Computed values

intermetallic Fe5Ni7 [No. 65] / PBEsol / cell volume per atom: 10.7 Å3/atom
intermetallic Ti2Fe3Pt4 [No. 12] / PBEsol / cell volume per atom: 13.8 Å3/atom
Ag3Al8Ir2Ni2Pt [No. 38] / PBEsol / cell volume per atom: 14.0 Å3/atom
Sc2RuPd [P4/mmm] / PBEsol / cell volume per atom: 16.6 Å3/atom
indium gold arsenide InAuAs2 [No. 12] / r2SCAN / cell volume per atom: 22.3 Å3/atom
tantalum molybdenum carbide TaMo2C2 [No. 12] / r2SCAN+rVV10 / cell volume per atom: 11.9 Å3/atom
Ni2AuCuN [P4/mmm] / r2SCAN / cell volume per atom: 11.2 Å3/atom
intermetallic BaMg2Bi2 [No. 139] / r2SCAN / cell volume per atom: 32.6 Å3/atom; vs measured: BaMg2Bi2 (P-3m1): volume 33.63 Å³/atom (diffraction)
intermetallic Ba3SrCa2Mg2 [No. 71] / r2SCAN / cell volume per atom: 46.7 Å3/atom
Ta2PdAl3 [P63/mmc] / PBEsol / cell volume per atom: 15.2 Å3/atom
yttrium gold silicide YAuSi [No. 36] / PBEsol / cell volume per atom: 19.9 Å3/atom; vs measured: YAuSi (P63mc): volume 20.03 Å³/atom (diffraction)
F4OV2 [No. 15] / PBEsol / cell volume per atom: 11.6 Å3/atom
BaI2MgS2Sr [No. 107] / MACE-MPA-0 (machine-learned potential) / cell volume per atom: 31.3 Å3/atom
intermetallic TiCoSn [No. 62] / PBEsol / cell volume per atom: 16.5 Å3/atom; vs measured: TiCoSn (F-43m): volume 17.97 Å³/atom (diffraction)
intermetallic Hf6HgPb2 [No. 189] / HSE06 / cell volume per atom: 22.6 Å3/atom
intermetallic Ta6Mo5Co [No. 71] / r2SCAN+rVV10 / cell volume per atom: 16.1 Å3/atom